DFT results

* MgZnO2 (space group P4/mmm, No. 123), -1.5% isotropic strain within the (001) plane: PBE0@PBE calculated smallest direct gap 5.360 eV [lab value: MgZnO2 (alloy, P63mc): band gap = 4.5 eV (film)]
* tausonite (SrTiO3): GW (G0W0@PBE) calculated E_g 3.31 eV [lab value: band gap = 3.3 eV (perovskite)]
* Mn2BiI (space group P3m1): r2SCAN meta-GGA calculated smallest direct gap 0.946 eV
* Sr2TiPbO6 (space group I4/m, No. 87): DFT (PBEsol) frequency of the lowest Γ-point optical mode (negative values denote imaginary frequencies) -75.69 cm-1, orientationally averaged electronic relative permittivity ε_r,∞ 5.818, long-wavelength index of refraction (isotropic average) 2.412
* CuSe (space group F-43m): r2SCAN+D3(BJ) density of states N(E) averaged over approximately E_F ± 0.2 eV 0.775 states/eV per atom, Fermi-surface average of v_F 5.483 10⁵ m/s, E − E(P63/mmc) -0.76 meV/atom
* Sn5S2Se2Te (space group Imm2, No. 44), -0.75% isotropic strain within the (010) plane: DFT (PBEsol) volume 25.9 Å^3/atom
* Li4SrSe2Br2 (space group P4/mmm): PBE0@PBE calculated E_g 4.54 eV
* TaNi2 (space group I4/mmm), +2.25% biaxial strain in the (100) plane: r2SCAN meta-GGA (remark: without LO-TO splitting) ω_max(Γ) 239 cm-1
* GaTaO4 (space group I41/amd, No. 141): DFT (PBEsol) ΔE_f -2.41 eV per atom
* ZrNiAl-type YPdAl, -2% isotropic strain within the (11-20) plane: DFT (PBE) ε_zz (z normal to the (11-20) plane) 2.338 %
* SnSi7 (space group P-43m, No. 215): DFT (PBE) lattice parameter a 5.616 angstrom, mass per unit volume 2.956 g cm⁻³, mean distance to the closest neighbouring atom 2.415 angstrom, minimum distance from Sn to its nearest neighbors 2.547 angstrom, first-shell Sn bond distance (max.) 2.547 angstrom
* Zr2VRu3Si3 (space group Amm2, No. 38): SevenNet-0 (machine-learned potential) frequency of the lowest Γ-point optical mode (negative values denote imaginary frequencies) 97.44 cm-1
* Pd2GeSi (space group P4mm, No. 99), under +1.5% shear between [110] and [001]: r2SCAN meta-GGA density of states N(E) averaged over approximately E_F ± 0.2 eV 0.225 states/eV per atom, Fermi-surface average of v_F 7.881 10⁵ m/s, strain energy E_s 0.762 meV/atom, shearing stress (τ) 1.063 GPa
* Ruddlesden–Popper Li2SrNb2O7 (space group Cmcm, No. 63), uniaxial strain ∥ [010]: -0.5%: DFT (PBEsol) lattice parameter a 17.99 angstrom, b 5.557 angstrom, lattice constant c 5.580 angstrom, mass per unit volume 4.754 g cm⁻³, mean distance to the closest neighbouring atom 1.999 angstrom, minimum distance from Nb to its nearest neighbors 1.860 angstrom [lab value: Li2SrNb2O7 (Cmcm): a = 18.007, b = 5.598, c = 5.592 Å (diffraction, on the paper's own axes)]
* Ru4Co (space group P-3m1, No. 164), at the lattice parameters of Ru4Ir: LDA (VWN) density of states N(E) averaged over approximately E_F ± 0.2 eV 0.998 states/eV per atom, near-E_F spin polarization -11.20 %, largest atomic spin magnetic moment 1.606 μ_B
* Sn2S3Se (space group P3m1, No. 156), +2% isotropic strain within the (0001) plane: PBE+D3(BJ) volume 23.9 Å^3/atom
* zincblende NbN (space group F-43m, No. 216): PET-MAD-S 1.6 (machine-learned potential) volume 13.4 Å^3/atom [lab value: NbN (Fm-3m): volume = 10.50 Å³/atom (diffraction)]
* Ge2As2Te5 (space group P-3m1, No. 164), uniaxial strain ∥ [11-20]: +1.5%: DFT-LDA volume 25.9 Å^3/atom
* CrAl3O6 (space group R3, No. 146), external pressure of 1.5 GPa: HSE06 hybrid DFT largest atomic spin magnetic moment 2.870 μ_B
* MgCd2Te3 (space group Cmc21, No. 36): r2SCAN meta-GGA calculated E_g 1.78 eV
* TaSi2 (space group P6/mmm, No. 191): r2SCAN meta-GGA compression modulus 175 GPa [lab value: TaSi2 (P6422): bulk modulus = 192.5 GPa (295 K, resonant ultrasound spectroscopy)]
* TaVN2 (space group P-6m2, No. 187), external pressure of 12 GPa: SCAN density of states N(E) averaged over approximately E_F ± 0.2 eV 0.063 states/eV per atom
* Hg2STe (space group P4/mmm, No. 123): PBEsol+U volume 24.1 Å^3/atom
* Mn6Mg2CN (space group P4/mmm, No. 123): DFT (PBE) mass per unit volume 5.831 g cm⁻³, mean distance to the closest neighbouring atom 2.080 angstrom, lattice parameter a 3.859 angstrom, lattice constant c 7.729 angstrom, average distance from the Mg site to its 12 nearest neighbors 2.730 angstrom
* quartz (SiO2) (space group P3221, No. 154), +1% isotropic strain within the (0001) plane: DFT (PBE) strain energy E_s 0.345 meV/atom, average in-plane stress (σ_xx + σ_yy)/2 (tensile > 0) 0.802 GPa
* Pb2ZnF6 (space group Immm, No. 71): DFT-LDA (remark: doubtful: it includes the strain energy of another functional's geometry) ΔE_f -2.40 eV per atom
* GaB4N3P2 (space group R3m, No. 160): DFT (PBE) (remark: doubtful: it includes the strain energy of another functional's geometry) ΔE_f -0.33 eV per atom
* Pb2NiN2 (space group I4/mmm, No. 139): DFT (PBE) (remark: doubtful: it includes the strain energy of another functional's geometry) ΔE_f 0.65 eV per atom
* In4GaAlAs6 (space group Cm), at 1 GPa: r2SCAN meta-GGA first-shell In bond distance (max.) 2.621 angstrom, volume strain ε_V -1.523 %
* InGa2AlO6 (space group R3), +1.2% biaxial strain in the (0001) plane: HSE06@PBE calculated smallest direct gap 4.274 eV
* RbMnSn3O8 (space group Cm): r2SCAN meta-GGA largest atomic spin magnetic moment 3.790 μ_B
* MgPb2S2Se (space group Imm2), +1.5% biaxial strain in the (100) plane, other dimensions held: GLLB-SC electron band mass 0.28 m₀